Ba4AsBr4Cl (Immm) was studied in DFT-PBEsol, where its mean electronic relative permittivity equals 4.216 and its long-wavelength refractive index (mean over directions) equals 2.053.
Within MS-B86bl, Mo2Pd5Ir (Amm2) is found to have a volume of 15 Å³/atom.
ZrAgAl$_{2}$ (No. 123) was studied in PET-OMAD-S (machine-learned potential), where its elastic constant C44 equals 71.58 GPa, its Poisson's ratio (Hill average) equals 0.283, its longitudinal speed of sound in a polycrystal equals 5.388 km/s, its transverse speed of sound in a polycrystal equals 2.963 km/s and its elastic Debye temperature equals 379.8 K.
Within Stillinger-Weber (force field), wurtzite ZnTe (No. 186) ((0001) in-plane biaxial strain of -1.2%) is found to have a volume of 28 Å³/atom. Measurements on unstrained ZnTe (P63mc) find a volume of 27.59 Å³/atom (diffraction).
Within BLYP, SiS2 (Pna21) (+1.5% biaxial strain in the (001) plane, other dimensions held) is found to have a calculated band gap of 3.1 eV.
Within DFT-r2SCAN, RbCrS$_{2}$ (No. 160) ((10$\bar{1}$0) in-plane biaxial strain of -1%) (remark: without LO-TO splitting) is found to have a highest zone-center phonon of 335 cm-1.
HfNiP (No. 187) ((0001) in-plane biaxial strain of +1.2%) was studied in r2SCAN-L, where its volume equals 15 Å³/atom.
Sc2CoIn (P4/mmm) (-1.5% biaxial strain in the (100) plane) was studied in DFT-PBEsol, where its magnetic moment equals 0.1 μB/atom.
In$_{2}$Ga$_{2}$S$_{3}$Se (No. 156) (external pressure of 4.5 GPa) was studied in rVV10 (remark: without LO-TO splitting), where its highest zone-center phonon equals 334 cm-1.
NbWVC3 (Cm) was studied in DFT-r2SCAN, where its calculated band gap equals 0.0 eV.
Within DFT-r2SCAN, Sc$_{3}$Pd$_{2}$Mg (No. 123) is found to have a resistivity times mean free path, ρλ (along c) of 19.15 10⁻¹⁶ Ω m².
TaO (No. 166) (external pressure of 16 GPa) was studied in DFT-HSE06 (remark: without LO-TO splitting), where its highest zone-center phonon equals 443 cm-1.
TiIr$_{2}$Ga (No. 139) was studied in DFT-r2SCAN, where its resistivity times mean free path, ρλ (in the basal plane) equals 76.19 10⁻¹⁶ Ω m² and its resistivity times mean free path, ρλ (along c) equals 5.505 10⁻¹⁶ Ω m².
Within DFT-r2SCAN, LaAl$_{2}$Si$_{2}$ (No. 164) is found to have a density of states within about 0.2 eV of the Fermi level of 0.365 states/eV per atom.
LiN3 (R-3m) was studied in PET-OMat-S (machine-learned potential) (remark: without LO-TO splitting), where its highest zone-center phonon equals 2266 cm-1. In the lab, LiN3 (C2/m) shows a highest zone-centre phonon of 2092 cm⁻¹ (infrared-active asymmetric azide stretch).
Within r2SCAN+D3(BJ)-ATM, Ti$_{4}$AgAl$_{3}$ (No. 139) is found to have a formation energy of -0.3 eV/atom.
Within DFT-PBEsol, Mg2Sc2Ag3Zn (P-4m2) is found to have a lowest optical phonon at the zone centre (negative if imaginary) of 47.53 cm⁻¹, a resistivity from phonons at 300 K (in the basal plane) of 18.63 μΩ cm, a resistivity from phonons at 300 K (along c) of 18.45 μΩ cm, an electron-phonon coupling constant λ of 0.349 and an electrons' mean free path at 300 K of 6.717 nm.
ZrAgGa$_{2}$ (No. 123) (external pressure of 4.5 GPa) was studied in rev-vdW-DF2, where its volume equals 17 Å³/atom.
AgPN2 (I-42d) (at 4 GPa) was studied in PET-OMAD-S (machine-learned potential), where its volume equals 11 Å³/atom.
MgGeN$_{2}$ (No. 156) was studied in DFT (LDA), where its elastic constant C33 equals 293.1 GPa, its elastic constant C44 equals 57.23 GPa, its Poisson's ratio (Hill average) equals 0.281, its longitudinal speed of sound in a polycrystal equals 7.477 km/s, its transverse speed of sound in a polycrystal equals 4.124 km/s and its elastic Debye temperature equals 603.6 K.
BaZrAs$_{2}$O$_{8}$ (No. 164) was studied in PBEsol0, where its calculated smallest direct gap equals 6.464 eV, its shear modulus (Hill average) equals 37.47 GPa, its Young's modulus (Hill average) equals 94.49 GPa, its elastic constant C11 equals 152.0 GPa, its elastic constant C12 equals 76.92 GPa and its elastic constant C13 equals 26.17 GPa.
NaLiRaSnSe$_{4}$ (No. 82) was studied in PBEsol+SOC (remark: doubtful: it includes the strain energy of another functional's geometry), where its formation energy equals -1.1 eV/atom.
Within DFT-PBEsol, LaMgNi$_{2}$Ga$_{2}$ (No. 12) is found to have a calculated band gap of 0.0 eV.
Co$_{2}$ZrGe$_{2}$ (No. 139) ((110) biaxial strain, ε$_{∥}$ = +1.6%, ε$_{⊥}$ = 0) was studied in r2SCAN+rVV10, where its density of states within about 0.2 eV of the Fermi level equals 0.540 states/eV per atom, its energy relative to the unstrained cell equals 9.544 meV/atom and its mean in-plane stress, positive in tension equals 6.365 GPa.
B27 TiSi (+1.12% [100]/[010] shear strain) was studied in CHGNet 0.3.0 (machine-learned potential) (remark: without LO-TO splitting), where its highest zone-center phonon equals 362 cm-1.
Within DFT-PBEsol, Sr2RuGaO6 (Fm-3m) (remark: not the ground state) is found to have a volume of 12 Å³/atom.
TaNSe (No. 166) was studied in r2SCAN+D3(BJ), where its density equals 9.175 g/cm³, its mean distance to the nearest neighbour equals 2.278 Å, its lattice constant a equals 3.472 Å, its lattice constant c equals 28.50 Å and its mean distance from the Se site to its 3 nearest neighbours equals 2.667 Å.
Ru2NiGa3 (P4/mmm) was studied in vdW-DF, where its density of states within about 0.4 eV of the Fermi level equals 0.585 states/eV per atom.
MgTiRhIn (No. 216) was studied in DFT-PBEsol, where its elastic constant C44 equals 69.35 GPa and its Poisson's ratio (Hill average) equals 0.366.
Within HSE06+D3(BJ), TiPtSe$_{4}$ (No. 164) is found to have a density of states within about 0.2 eV of the Fermi level of 0.155 states/eV per atom.
CdHgZn4Se6 (P3m1) was studied in DSH+SOC, where its calculated band gap equals 1.4 eV.
Within BEEF-vdW, AgIn2Sb (Cm) is found to have a formation energy of 0.1 eV/atom.